Crystal; Space group; System; observed; Theory; V/N [Å3/atom]
CdHgZn2S4; Cm; at 1.5 GPa; -; Stillinger-Weber (force field); 21.9
orthorhombic IrCo2; Immm; ε_biax = +1.5% in the (010) plane; -; PBE; 12.2
BaAlGe; P-6m2; -; -; LDA; 26.7
rhombohedral Ta4Nb3C7; R-3m; ε_biax = +2% in the (0001) plane; -; PBE; 11.5
B2 NiMn; Pm-3m; -; volume 13.23 Å³/atom (diffraction); PBEsol; 11.9
YScAlN3; Amm2; -; -; PBEsol; 11.8
fcc Ti; -; -; Ti (P63/mmc): volume 17.66 Å³/atom (diffraction); EAM (force field); 17.9
CuCo4AlSe8; F-43m; -1% uniaxial strain along [111]; -; PBE; 18.5
rhombohedral Dy2Mn14In3; R-3; -; -; PBE; 16.1
hexagonal Ag2CuSn; P-6m2; at 12 GPa; -; PET-MAD-S 1.6 (machine-learned potential); 16.2
KBiS2; R-3m; P2/m order with 50% unlike pairs; KBiS2 (R-3m): volume 27.18 Å³/atom (293 K, diffraction); revPBE; 29.0
monoclinic AgIn; C2/m; -; -; r2SCAN; 21.0
trigonal Hf3NbFe8; P3m1; +1.6% uniaxial deformation along [0001]; -; SevenNet-l3i5 (machine-learned potential); 14.0
tetragonal KMnAs; P4/nmm; -; -; r2SCAN; 24.7
hexagonal KBr; P63/mmc; -; KBr (Fm-3m): volume 35.69 Å³/atom (diffraction); PBEsol; 43.1
rhombohedral ordered Hf0.5Zr0.5Se2; R-3m; ε_biax = -1% in the (0001) plane; -; PBEsol; 20.8
tetragonal Cs2PbHgBr6; P4/mmm; at 1.5 GPa; -; PET-OMat-S (machine-learned potential); 37.5
tetragonal ordered BaZr0.5Ti0.5O3; P4/mmm; +1.2% uniaxial deformation along [100]; -; PET-OMAD-S (machine-learned potential); 13.7
monoclinic Al3As2Sb; Cm; -; -; PET-MAD-S 1.6 (machine-learned potential); 25.0
monoclinic ZrNb2MoN4; Cm; -; -; PBE; 11.1
TaVO5; C2/m; -; TaVO5 (Pnma): volume 16.19 Å³/atom (diffraction); PBE+U; 13.1
KMgYN2; P-4m2; at 1 GPa; -; MACE-MPA-0 (machine-learned potential); 20.6
monoclinic ordered W1.5Mo0.5IrCu; Pm; ε_biax = -3% in the (010) plane; -; SevenNet-l3i5 (machine-learned potential); 14.2
orthorhombic GeSi2O6; C222; ε_biax = +2.25% in the (001) plane; -; PBE; 15.1
InSb; -; ε_biax = +2% in the (001) plane; unstrained InSb (F-43m): volume 33.85 Å³/atom (diffraction); PET-OMat-S (machine-learned potential); 37.1
cubic TiSiO4; F-43m; -; -; PBEsol; 20.6
WS2; P42/mnm; -; WS2 (R3m): volume 17.74 Å³/atom (diffraction); PBEsol; 18.0
monoclinic WGeSiO6; P2; ε_biax = +1% in the (001) plane; -; PBE; 16.7
TaNbCr2Al2C2; P3m1; -; -; LDA; 12.4
orthorhombic Rb3VSi2O7; Cmcm; -; -; PBE+U; 14.8
trigonal Ti3W3Al2C4; P-3m1; -; -; r2SCAN; 12.3
MnCoNi6; P4/mmm; -; -; MACE-MPA-0 (machine-learned potential); 11.2